Computed values

| compound | symmetry | system | functional | result | experiment |
|---|---|---|---|---|---|
| Ni-Pd-In compound NiPd4In | Cmmm, orthorhombic | at 6 GPa | r²SCAN | magnetic moment per atom 0.2 Bohr magnetons per atom | - |
| CoNiAl2 | Fm-3m | on the lattice of NiAgAl2 | PBEsol+DMFT | largest long-lived d-shell local moment in the paramagnetic state 0.556 μB; maximum short-time (τ = 0) d-shell moment 1.437 μB; quasiparticle mass enhancement 1.858 | - |
| Li-Sn compound Li8Sn | I4/mmm, tetragonal | - | PET-OMat-S (machine-learned potential) | volume 19 A^3/atom | - |
| Zr-Nb compound Zr4Nb5 | P-3m1, trigonal | on the lattice of Ta4Nb5 | r²SCAN | avg. NN distance r_NN 2.788 angstrom; average nearest-neighbor distance at the 8-coordinate Zr site 2.879 angstrom | - |
| calcium lanthanum yttrium telluride CaLaY2Te4 | Imma, orthorhombic | Imma order with 46% unlike pairs | HSE06 | DOS within ~0.4 eV of E_F 0.445 states/eV per atom | - |
| triiron tetraselenide | P63/m, hexagonal | on the lattice of Ti3Se4 | PBEsol | DOS within ~0.4 eV of E_F 1.046 states/eV per atom; spin polarization near E_F -30.72 %; largest single-site spin moment (m_max) 1.793 μB | unstrained Fe3Se4 (monoclinic Cr3S4 type, C2/m): ordered moment = 2.27 μB (powder, for Fe, 4.2 K, neutron diffraction) |
| C8H8N2O2 | C2/c, monoclinic | at 4.5 GPa | r²SCAN+D3(BJ) | electron band mass 1.40 m_0 | - |
| Zr-Ru-Cd compound Zr6RuCd2 | P-62m, hexagonal | - | r²SCAN | formation energy per atom -0.2 eV/atom | - |